Crystal	Space group	Case	Method	Calculated Eg [eV]	lab value
YAl2N3 (10-10) surface	P-3m1, trigonal	film thickness 13.4 Å	HSEsol	1.15	-
Ge2SeTe	Pmc21	-	HSE06@PBE	0.99	-
ordered MoS1.5Te0.5	P2_1/m, monoclinic	two-dimensional structure, thickness of 2 layers	HSE	1.63	-
TiSiN2O	Cm	-	rSCAN	2.49	-
CdO	-	(001) film, about 12 Å thick, with Mg for the outermost Cd	HSE	1.80	-
MoSi2-type Ti2Pd	I4/mmm	(110) surface, 4.4 Å film	DFT-LDA	0.00	-
Pb3Se2Te	Immm, orthorhombic	-	HSE03	0.75	-
PbO	Pmn2_1, orthorhombic	two-dimensional structure, thickness of 4 layers	r2SCAN+D3(BJ)	2.18	bulk PbO (phase not stated): band gap = 2.8 eV
YTaO4	I-4m2	-	GGA-PBEsol	2.45	YTaO4 (P2/c): optical gap = 5.1 eV (at an unstated temperature, from absorption and luminescence, on a powder)
TiPdSi2	Pmc21	(010) surface, 9.5 Å film	AM05	0.00	-
Sn3GeSi8	C2, monoclinic	-	HSE06@PBE	0.83	-
Co2PdNi2	I4mm	(110) surface, 7.1 Å film	vdW-DF-cx	0.00	-